Calculated properties

Q: What does mBJ give for Pb2AlTaO6 in Fm-3m, cubic (pressurized to 4.5 GPa)?
A: The calculated smallest direct gap is 3.803 eV.

Task: estimate the HSE result for bismuth oxysulfide in Pnnm, orthorhombic (+1% [001] uniaxial strain).
Answer: calculated smallest direct gap 2.054 eV

Task: estimate the HSE result for B4PSb3 in R3m, rhombohedral.
Answer: calculated smallest direct gap 1.462 eV

Task: estimate the evGW0@r2SCAN result for RbNaMgO2 in C2/c, monoclinic (biaxially strained by +3% in the (001) plane).
Answer: calculated smallest direct gap 5.116 eV

Experimentally, unstrained InSe (rhombohedral, R3m) has a smallest direct gap of 1.35 eV.
Q: What does evGW@r2SCAN give for 3R-indium monoselenide (-3% [1-100] uniaxial strain)?
A: The calculated smallest direct gap is 1.746 eV.

In experiments on unstrained InSb (sphalerite, F-43m), the band gap is 0.17 eV (300 K, direct).
Q: What does HISS give for indium antimonide-I (under uniaxial strain of +2% in the [110] direction, other dimensions fixed)?
A: The calculated smallest direct gap is 0.563 eV, the energy relative to the unstrained cell is 4.218 meV/atom and the uniaxial stress, positive in tension is 2.085 GPa.

Task: estimate the B3PW91 result for 1T-hafnium disulfide in P-3m1, trigonal.
Answer: calculated smallest direct gap 3.243 eV

Q: What does HSE give for strontium aluminum tantalate in C2/m, monoclinic?
A: The calculated smallest direct gap is 5.270 eV.

In the lab, unstrained Ga2Se3 (α, sphalerite, F-43m) shows a smallest direct gap of 2.1 eV.
Task: estimate the GGA-PBEsol result for gallium(III) selenide in I4_1md, tetragonal (biaxially strained by +1.2% in the (001) plane).
Answer: calculated smallest direct gap 1.721 eV

Task: estimate the DD-r2SCANH result for CdZn5SSe5 in Pm, monoclinic.
Answer: calculated smallest direct gap 2.684 eV

Task: estimate the AM05 result for AlPbO3 in P-31m, trigonal.
Answer: calculated smallest direct gap 0.347 eV

Q: What does PBEsol+D3(BJ) give for AsTeCl in P6_3mc, hexagonal?
A: The calculated smallest direct gap is 0.975 eV.

Task: estimate the HSE result for NaBa2AgBr6 in R3.
Answer: calculated smallest direct gap 4.375 eV

Task: estimate the HSE result for ordered GaP0.2As0.4Sb0.4 in R3m, rhombohedral.
Answer: calculated smallest direct gap 0.202 eV

Task: estimate the HSE result for GaAl3P2Sb2 in P-4m2.
Answer: calculated smallest direct gap 1.420 eV

Q: What does HSE12s+SOC give for wolframite-type scandium tantalate in P2/c, monoclinic (-3% [010] uniaxial strain)?
A: The calculated smallest direct gap is 6.173 eV, the energy relative to the unstrained cell is 6.372 meV/atom and the uniaxial stress, positive in tension is -5.918 GPa.

Task: estimate the HSE result for K2SnTeO6 in R3, rhombohedral.
Answer: calculated smallest direct gap 4.510 eV

Task: estimate the GW (G0W0 from PBE) result for AlSiP in P3m1, trigonal (biaxially strained by -1.5% in the (0001) plane).
Answer: calculated smallest direct gap 2.737 eV

Task: estimate the r²SCAN result for lutetium(III) selenide in C2/m, monoclinic.
Answer: calculated smallest direct gap 2.129 eV

Task: estimate the TASK result for hafnon (hafnium silicate) (-1% [110] uniaxial strain).
Answer: calculated smallest direct gap 7.133 eV

As measured, unstrained ZnGa2GeN4 (alloy, P63mc) has a band gap of 3.02 eV.
Q: What does GGA-PBEsol give for ZnGa2GeN4 in Pmm2, orthorhombic (using the ZnGa2SnN4 cell parameters) (remark: doubtful: the gap is so narrow that the bands may be crossed or inverted)?
A: The calculated smallest direct gap is 0.158 eV.

Task: estimate the HSE06+D3(BJ) result for TiPt2S3Se3 in P3m1, trigonal (biaxially strained by -3% in the (0001) plane) (remark: doubtful).
Answer: calculated smallest direct gap 0.881 eV

Task: estimate the LC-ωPBE result for ordered Cd0.4Hg0.4Zn0.2Se in Cm, monoclinic (+1.5% biaxial strain in (001), no Poisson relaxation).
Answer: calculated smallest direct gap 5.279 eV, energy relative to the unstrained cell 5.176 meV/atom and mean in-plane stress, positive in tension 2.016 GPa

Q: What does GW (G0W0 from r2SCAN) give for ordered Ga0.2Al0.8Sb0.6As0.4 in R3m, rhombohedral?
A: The calculated smallest direct gap is 0.910 eV.